When Co7Al (space group Fm-3m) (-1.5% strain applied along the [001] axis) is calculated with r2SCAN (remark: without LO-TO splitting), the top zone-centre optical mode is 381 cm^-1.
When SrTiSi2O7 (space group Cmcm) is calculated with r2SCAN+D3(BJ)-ATM (remark: without LO-TO splitting), the top zone-centre optical mode is 1258 cm^-1.
We ran HSE06 on Cu2AuIn (space group P4/mmm) (remark: without LO-TO splitting) and found that its top zone-centre optical mode is 179 cm^-1.
We ran PBEsol on BiGaO3 (space group Cm) (remark: without LO-TO splitting) and found that its top zone-centre optical mode is 631 cm^-1.
We ran PBEsol on Y3Zn (space group P4/mmm) (remark: without LO-TO splitting) and found that its top zone-centre optical mode is 147 cm^-1.
When PbGe2Te3 (space group Cm) is calculated with r2SCAN (remark: without LO-TO splitting), the top zone-centre optical mode is 156 cm^-1.
When SrZn2Al2 (space group P4/mmm) is calculated with MACE-MPA-0 (machine-learned potential) (remark: without LO-TO splitting), the top zone-centre optical mode is 232 cm^-1.
We ran HSE06 on Ti2W2Ru (space group I4/mmm) (remark: without LO-TO splitting) and found that its top zone-centre optical mode is 353 cm^-1.
Experiment gives unstrained CdTe (F-43m) a highest zone-centre phonon of 141 cm⁻¹ (Raman scattering). When sphalerite-type CdTe (shear strain of +4.5% between the [001] and [110] directions) is calculated with r2SCAN (remark: without LO-TO splitting), the top zone-centre optical mode is 137 cm^-1.
We ran PBEsol on BaLaAu2Zn2 (space group P-3m1) (remark: without LO-TO splitting) and found that its top zone-centre optical mode is 159 cm^-1.
We ran r2SCAN on Cd2MnS3 (space group P63mc) (remark: not the ground state; without LO-TO splitting) and found that its top zone-centre optical mode is 324 cm^-1.
When Sr2GaAuN (space group P4/mmm) is calculated with PBEsol (remark: without LO-TO splitting), the top zone-centre optical mode is 466 cm^-1.